HSE06@PBE predicts that orthorhombic sodium tantalum oxide [Pnma] has a calculated smallest direct gap of 4.399 eV. Experimentally, it has a band gap of 4.1 eV (orthorhombic, direct).

LDA predicts that GeSi [Cm] (ε_[010] = -1.2%, uniaxial) has a hole mass (harmonic mean over directions) of 0.146 m_e.

r2SCAN+D3(BJ)-ATM gives α-vanadium(V) oxide [Pmmn] (2 GPa) (remark: without LO-TO splitting) a highest zone-center phonon of 1035 cm-1. Experimentally, V2O5 (Pmmn) at ambient pressure has a highest zone-centre phonon of 992 cm⁻¹ (Raman spectroscopy).

PBEsol predicts that NiPTi4 [P4/mcc] (under biaxial strain of +0.75% in the (100) plane) (remark: doubtful) has a strain normal to the (100) plane of -0.819 %.

PET-OMat-S (machine-learned potential) gives NiRu5Ta2Ti2 [P4mm] (ε = -3.6% along [100], all other strain components zero) an energy relative to the unstrained cell of 21.17 meV/atom and a uniaxial stress, positive in tension of -13.22 GPa.

PET-OMAD-S (machine-learned potential) gives 4H-germanium (under biaxial strain of -1.5% in the (0001) plane) an energy relative to the unstrained cell of 4.896 meV/atom and a mean in-plane stress, positive in tension of -2.360 GPa.

PBEsol predicts that FeGaO3 [R-3] (ε_[1-100] = -3%, uniaxial) has a lattice constant c of 13.66 Å, a density of 5.884 g/cm³, a mean distance to the nearest neighbour of 1.917 Å, a shortest distance from Ga to its first shell of neighbours of 1.921 Å, a longest distance from Ga to its first shell of neighbours of 2.086 Å and a mean transverse strain of 1.054 %. Measurements on unstrained FeGaO3 (phase not stated) find a density of 5.53 g/cm³ (Ga(2-x)Fe(x)O3 with x about 1, orthorhombic).

HSE06@PBE gives CsBr [Fm-3m] (on the lattice of CsCl) a calculated band gap of 5.85 eV. In the lab, unstrained CsBr (CsCl type, Pm-3m) shows a band gap of 7.3 eV (mostly low-temperature values).

r2SCAN gives Ga2InLuO6 [P-3m1] (remark: without LO-TO splitting) a highest zone-center phonon of 698 cm-1.

PBE predicts that B1 magnesia (biaxially strained by +3% in the (001) plane, cell otherwise fixed) has a lowest optical phonon at the zone centre (negative if imaginary) of 279.9 cm⁻¹, a mean electronic relative permittivity of 3.322, a long-wavelength refractive index (mean over directions) of 1.823 and a birefringence (extraordinary less ordinary index) of -0.022. In experiments on unstrained MgO (Fm-3m), the electronic permittivity is 2.95 (square of refractive index) and the refractive index is 1.736 (mean index).

LDA (VWN) gives La2MgO4 [I4/mmm] an electron effective mass of 0.56 m_e.

PBE predicts that AlCo8Sr3 [P6_3/mmc] has a magnetic moment of 0.86 μB/atom.